| Formula | Symmetry | System | Functional | Result | measured |
|---|---|---|---|---|---|
| zinc-blende ZnSe | No. 216 | +2.4% biaxial strain in the (001) plane | PBEsol | D_calc 5.256 g/cc; average nearest-neighbor distance 2.457 Å; minimum first-shell distance around Se 2.457 Å; distance from selenium to the furthest atom in its first coordination sphere 2.457 Å; (001) out-of-plane strain -2.934 % | unstrained ZnSe (F-43m): density = 5.27 g/cm³ (300 K) |
| fluorite-type PtSn2 | - | - | PBEsol | D_calc 10.70 g/cc; average nearest-neighbor distance 2.794 Å; lattice parameter a 6.452 Å; Sn-site bond length averaged over the 4 nearest neighbours 2.794 Å | a = 6.425 Å (fluorite type) |
| Pt | No. 225 | -1.6% uniaxial strain along [110] | PBEsol | D_calc 21.63 g/cc; average nearest-neighbor distance 2.726 Å; minimum first-shell distance around Pt 2.726 Å; distance from platinum to the furthest atom in its first coordination sphere 2.783 Å; average strain perpendicular to the loading direction 0.613 % | unstrained Pt (native platinum, Fm-3m): density = 21.45 g/cm³ |
| HfTi2N3 | No. 139 | - | PBEsol | D_calc 8.649 g/cc; average nearest-neighbor distance 2.089 Å; lattice parameter a 3.058 Å; lattice constant c 12.98 Å; Ti-site bond length averaged over the 6 nearest neighbours 2.161 Å | - |
| MgAl2GeN4 | I-4 | - | PBEsol | D_calc 3.882 g/cc; average nearest-neighbor distance 1.909 Å; lattice parameter a 4.452 Å; lattice constant c 8.933 Å; Al-site bond length averaged over the 4 nearest neighbours 1.900 Å | - |
| TiIrNiAl | No. 99 | - | PBEsol | D_calc 10.18 g/cc; average nearest-neighbor distance 2.550 Å; lattice parameter a 2.884 Å; lattice constant c 6.387 Å; Ir-site bond length averaged over the 14 nearest neighbours 2.783 Å | - |
| calcite-type CdCO3 | - | - | PBEsol | D_calc 4.983 g/cc; average nearest-neighbor distance 1.495 Å; lattice parameter a 4.960 Å; lattice constant c 16.18 Å; Cd-site bond length averaged over the 6 nearest neighbours 2.297 Å | density = 5.0265 g/cm³ (otavite, X-ray), a = 4.96, c = 16.33 Å (G0_1 type) |
| C15 ScAl2 | No. 227 | - | PBEsol | D_calc 3.082 g/cc; average nearest-neighbor distance 2.814 Å; lattice parameter a 7.527 Å; Sc-site bond length averaged over the 16 nearest neighbours 3.155 Å | density = 3.017 g/cm³ (X-ray density), a = 7.58 Å (powder XRD) |
| TiP2 | P6/mmm | - | PBEsol | D_calc 4.340 g/cc; average nearest-neighbor distance 2.495 Å; lattice parameter a 4.084 Å; lattice constant c 2.909 Å; P-site bond length averaged over the 3 nearest neighbours 2.358 Å | TiP2 (phase not stated): density = 4.272 g/cm³ (X-ray) |
| TiMo3 | No. 123 | - | PBEsol | D_calc 9.155 g/cc; average nearest-neighbor distance 2.704 Å; lattice parameter a 4.415 Å; lattice constant c 3.123 Å; Ti-site bond length averaged over the 8 nearest neighbours 2.704 Å | - |
| ordered Mo0.5W0.5C | No. 187 | - | PBEsol | D_calc 12.34 g/cc; average nearest-neighbor distance 2.184 Å; lattice parameter a 2.895 Å; lattice constant c 11.27 Å; Mo-site bond length averaged over the 6 nearest neighbours 2.183 Å | - |
| TiTaSi2 | P4/mmm | - | PBEsol | D_calc 7.252 g/cc; average nearest-neighbor distance 2.532 Å; lattice parameter a 3.590 Å; lattice constant c 5.064 Å; Si-site bond length averaged over the 6 nearest neighbours 2.536 Å | - |
| PbSnTe2 | R-3m | - | PBEsol | D_calc 7.474 g/cc; average nearest-neighbor distance 3.167 Å; lattice parameter a 4.500 Å; lattice constant c 22.09 Å; Te-site bond length averaged over the 6 nearest neighbours 3.184 Å | - |
| antifluorite Rb2Te | - | - | PBEsol | D_calc 3.301 g/cc; average nearest-neighbor distance 3.654 Å; lattice parameter a 8.438 Å; Te-site bond length averaged over the 8 nearest neighbours 3.654 Å | a = 8.49 Å (powder); Rb2Te (phase not stated): density = 3.62 g/cm³ (pycnometric) |
| 3C-GaP | - | +2.4% biaxial strain in the (001) plane | PBEsol | D_calc 4.058 g/cc; average nearest-neighbor distance 2.375 Å; minimum first-shell distance around Ga 2.375 Å; distance from gallium to the furthest atom in its first coordination sphere 2.375 Å; (001) out-of-plane strain -2.264 % | unstrained GaP (zincblende, F-43m): density = 4138 kg/m³, or 4.138 g/cm³ (298 K) |
| GaAl2P3 | No. 156 | - | PBEsol | D_calc 2.945 g/cc; average nearest-neighbor distance 2.363 Å; lattice parameter a 3.862 Å; lattice constant c 9.458 Å; Al-site bond length averaged over the 4 nearest neighbours 2.366 Å | - |
| WC-type NbN | No. 187 | - | PBEsol | D_calc 8.331 g/cc; average nearest-neighbor distance 2.216 Å; lattice parameter a 2.935 Å; lattice constant c 2.856 Å; Nb-site bond length averaged over the 6 nearest neighbours 2.216 Å | a = 2.94, c = 2.79 Å (diffraction); NbN (fcc, Fm-3m): density = 8.4 g/cm³ (298 K) |
| ordered Ga0.25Al0.75As | No. 215 | - | PBEsol | D_calc 4.086 g/cc; average nearest-neighbor distance 2.458 Å; lattice parameter a 5.678 Å; Ga-site bond length averaged over the 4 nearest neighbours 2.460 Å | - |
| rock-salt SrO | - | - | PBEsol | D_calc 5.085 g/cc; average nearest-neighbor distance 2.567 Å; lattice parameter a 5.134 Å; O-site bond length averaged over the 6 nearest neighbours 2.567 Å | density = 5.009 g/cm³ (rock salt, polycrystal), a = 5.143 Å (diffraction) |
| InTiAlP3 | P3m1 | - | PBEsol | D_calc 3.500 g/cc; average nearest-neighbor distance 2.410 Å; lattice parameter a 3.967 Å; lattice constant c 9.839 Å; Ti-site bond length averaged over the 4 nearest neighbours 2.425 Å | - |
| NbZr3N4 | P-6m2 | - | PBEsol | D_calc 7.687 g/cc; average nearest-neighbor distance 2.236 Å; lattice parameter a 3.106 Å; lattice constant c 10.93 Å; Nb-site bond length averaged over the 6 nearest neighbours 2.214 Å | - |
| Nb3W3Al2 | No. 155 | - | PBEsol | D_calc 11.44 g/cc; average nearest-neighbor distance 2.593 Å; lattice parameter a 7.145 Å; lattice constant c 8.710 Å; Nb-site bond length averaged over the 14 nearest neighbours 2.935 Å | - |
| WMoRhAl5 | No. 123 | - | PBEsol | D_calc 7.299 g/cc; average nearest-neighbor distance 2.698 Å; lattice parameter a 3.815 Å; lattice constant c 8.090 Å; Rh-site bond length averaged over the 12 nearest neighbours 2.713 Å | - |
| ZnSnSb2 | No. 122 | - | PBEsol | D_calc 5.713 g/cc; average nearest-neighbor distance 2.676 Å; lattice parameter a 6.277 Å; lattice constant c 12.62 Å; Sb-site bond length averaged over the 4 nearest neighbours 2.726 Å | density = 5.752 g/cm³ (chalcopyrite, X-ray), a = 6.273, c = 12.546 Å (chalcopyrite, 298 K) |
| ZrWAl6 | P4/mmm | - | PBEsol | D_calc 5.704 g/cc; average nearest-neighbor distance 2.723 Å; lattice parameter a 3.851 Å; lattice constant c 8.578 Å; Zr-site bond length averaged over the 12 nearest neighbours 2.861 Å | - |
| RuMo3N4 | No. 187 | - | PBEsol | D_calc 9.353 g/cc; average nearest-neighbor distance 2.105 Å; lattice parameter a 2.838 Å; lattice constant c 11.32 Å; Ru-site bond length averaged over the 6 nearest neighbours 2.244 Å | - |
| RuAgCu2 | I-4m2 | - | PBEsol | D_calc 10.46 g/cc; average nearest-neighbor distance 2.646 Å; lattice parameter a 3.742 Å; lattice constant c 7.617 Å; Ru-site bond length averaged over the 12 nearest neighbours 2.662 Å | - |
| CdAgSb | No. 216 | - | PBEsol | D_calc 8.079 g/cc; average nearest-neighbor distance 2.837 Å; lattice parameter a 6.552 Å; Cd-site bond length averaged over the 4 nearest neighbours 2.837 Å | - |
| MgC2 | I4/mmm | - | r2SCAN | D_calc 2.197 g/cc; average nearest-neighbor distance 1.564 Å; lattice parameter a 3.603 Å; lattice constant c 5.626 Å; Mg-site bond length averaged over the 10 nearest neighbours 2.536 Å | c = 5.03 Å (CaC2 type); MgC2 (tetragonal, P42/mnm): density = 2.1 g/cm³ |
| TaTiNbN3 | No. 107 | - | r2SCAN | D_calc 9.761 g/cc; average nearest-neighbor distance 2.134 Å; lattice parameter a 3.081 Å; lattice constant c 13.04 Å; Ta-site bond length averaged over the 6 nearest neighbours 2.178 Å | - |
| In2AlP3 | No. 164 | - | PBEsol | D_calc 5.132 g/cc; average nearest-neighbor distance 2.626 Å; lattice parameter a 3.766 Å; lattice constant c 9.209 Å; P-site bond length averaged over the 6 nearest neighbours 2.664 Å | - |
| TiRu3Nb2 | No. 164 | - | PBEsol | D_calc 9.877 g/cc; average nearest-neighbor distance 2.666 Å; lattice parameter a 4.394 Å; lattice constant c 5.398 Å; Nb-site bond length averaged over the 8 nearest neighbours 2.698 Å | - |